First-principles data

With r²SCAN, we obtain for Ti<sub>2</sub>AsTe<sub>2</sub> [R-3m] a volume of 23.9 Å³ per atom.
Calculations on La<sub>2</sub>YO<sub>3</sub> [P-3m1] with r²SCAN yield a volume of 16.0 Å³ per atom.
With HSE06, we obtain for YAlCO [R-3m] a volume of 13.3 Å³ per atom.
Calculations on Ti<sub>5</sub>Te<sub>4</sub> [I4/m] (no spin) with r2SCAN+rVV10 yield a volume of 21.3 Å³ per atom. In the lab, Ti5Te4 (I4/m) shows a volume of 21.65 Å³/atom (diffraction).